Simulation summary

* MnFePtCo (Pmmm), +1% biaxial strain in the (100) plane, other dimensions held: GGA-PBEsol density of states within about 0.4 eV of the Fermi level 1.152 states/eV per atom, largest spin moment on one atom 2.811 μB
* Au₂CuIn (#123), biaxially strained by +3% in the (001) plane: GGA-PBE volume 17.7 Å³ per atom
* Sn₃GeO₈ (#71), biaxially strained by +0.5% in the (100) plane: vdW-DF-C09 computed smallest direct gap 0.674 eV
* PdNiGe2 (Pmc21), on the lattice of PdNiSi2: GGA-PBE density of states within about 0.2 eV of the Fermi level 0.256 states/eV per atom
* Sc₂InGaB₂N₆ (#5): DFT-LDA hole mass (harmonic mean over directions) 1.837 m_e
* Y6ScInN8 (C2/m): DFT-LDA lattice constant a 21.89 Å, lattice constant b 3.367 Å, lattice constant c 5.843 Å, density 6.236 g/cm³, mean distance to the nearest neighbour 2.349 Å, β of the conventional cell 95.40 °
* GaVC2 (P3m1), -1.5% uniaxial strain along [0001]: GGA-PBE lattice constant a 3.315 Å, lattice constant c 15.30 Å, density 4.952 g/cm³, mean distance to the nearest neighbour 1.915 Å, shortest distance from C to its first shell of neighbours 1.826 Å, longest distance from C to its first shell of neighbours 2.125 Å
* Sr₂ZrHfO₆ (#38), under an applied pressure of 2 GPa: HSE06@PBE computed smallest direct gap 5.741 eV
* La₂Mn₉Ru₅ (#121): GGA-PBE lattice constant a 6.207 Å, lattice constant c 13.45 Å
* BeIBr (Ima2), -2.4% biaxial strain in the (001) plane: PET-MAD-S 1.6+D3(BJ) (machine-learned potential) volume 29.8 Å³ per atom
* YScNb₂O₈ (#3), biaxially strained by +1.5% in the (001) plane: GGA-PBEsol longest distance from Y to its first shell of neighbours 2.645 Å, strain normal to the (001) plane -0.729 %
* bcc cesium: r²SCAN bulk modulus 2 GPa [experimental value: bulk modulus 2 GPa (measurement temperature between 1 and 300 K)]
* hafnium oxide (#60): PET-OMAD-S (machine-learned potential) volume 12.0 Å³ per atom [experimental value: HfO2 (P21/c): volume 11.53 Å³/atom (diffraction)]
* HfSSe (P2/m): r2SCAN+D3(BJ) formation energy -1.72 eV per atom
* CoNi₇SiGe₇ (#8), biaxially strained by +2.25% in the (100) plane: DFT-LDA computed band gap 0.00 eV
* YAlGa₂N₄ (#82): PBE0@PBE computed band gap 3.88 eV
* Cu₂AlGaO₄ (#164): GGA-PBE (remark: doubtful) hole mass (harmonic mean over directions) 4.149 m_e
* Ga₃AlAs₄ (#156), under an applied pressure of 2 GPa: PET-MAD-S 1.6 (machine-learned potential) volume 22.2 Å³ per atom
* HfZrSnS₆ (#156), biaxially strained by +2% in the (0001) plane: optB88-vdW computed smallest direct gap 1.258 eV
* Mg₂CdZnSe₄ (#166): RPBE formation energy -0.84 eV per atom
* Hg₂BiCl (#160): GGA-PBE formation energy -0.17 eV per atom
* α-calcium fluoride, +2% strain applied along the [001] axis: GW (G0W0 from PBE) computed band gap 10.55 eV [experimental value: unstrained CaF2 (Fm-3m): band gap 12.0 eV (approximate value)]
* BC₂As (#25), biaxially strained by +1% in the (100) plane: GGA-PBEsol lowest optical phonon at the zone centre (negative if imaginary) 339.9 cm⁻¹
* zinc sulfide (#156), biaxially strained by -3% in the (0001) plane: GGA-PBEsol volume 18.5 Å³ per atom [experimental value: unstrained ZnS (16-layer polytype, P63mc): volume 19.78 Å³/atom (diffraction)]